First-principles data

strontium orthoplumbate [Pbam, #55] | G0W0 with the Bethe-Salpeter equation (from r2SCAN) (remark: estimated for the indirect exciton, with the direct one at 2.86 eV) | calculated optical gap by G0W0 and the Bethe-Salpeter equation 2.77 eV [expt.: optical gap 1.75 eV (roughly, at room temperature, by diffuse reflectance, on a powder)]
SrAl₃Si(1 1 0) surface [I4mm, #107] | r²SCAN | surface energy 0.78 J/m²
HfRhGa(2 1 0) surface [Pnma, #62] | the study of adsorption in HSE06+D4 (starting from r2SCAN's structures) | adsorption energy of O by HSE06+D4 -1.833 eV
Nb₃Ru₄Zn [P4/mmm, #123] | r²SCAN | net magnetic moment 0.00 μB per atom
V₂SiO₇ [Pa-3, #205], Krᵢ defect | r²SCAN | binding energy of one added Kr atom -2.66 eV | volume that one added Kr atom takes up 0.6 Å³ | change of the cell's net moment with one Kr atom added 0.00 μB
BaSrLa4O8 [Pmc21] | r²SCAN | volume 17.3 Å³ per atom
AgRhS₂ [R3m, #160] | HSE06 | calculated least direct gap 1.84 eV
(NH4)2TeBr6 [Fm-3m] | HSE06+D3 | calculated band gap 2.34 eV
SrNb₈O₁₄ [Pbam, #55] | r²SCAN | formation energy -2.77 eV per atom
Ti₄GaC₂ [Cmcm, #63] | r²SCAN (remark: −2.95 eV on another face) | adsorption energy of N by r2SCAN -2.60 eV
Sr₂Ir₃O₈(1 0 0) surface [C2/m, #12] | RPBE | adsorption energy of CO by RPBE -1.062 eV
NaSmO₂ [R-3m, #166] | r²SCAN | bulk modulus 83 GPa
CaCo2Si3 [Cmcm] | r²SCAN | volume 14.2 Å³ per atom
AgCuHgSiS₄ [I-4, #82] | HSE06 with spin-orbit coupling where it matters, averaged at 300 K, over all directions | mean hole mass in HSE06 1.13 mₑ
SrGe3 [I4/mmm], (100) surface | r²SCAN | adsorption energy of whole H2 in r2SCAN -0.14 eV
FeNbSe₃ [P2₁/m, #11] | r2SCAN+rVV10 | density 5.83 g/cm³ | energy above competing phases 37 meV/atom | cohesive energy 4.69 eV/atom | states at Fermi level 0.15 per eV per atom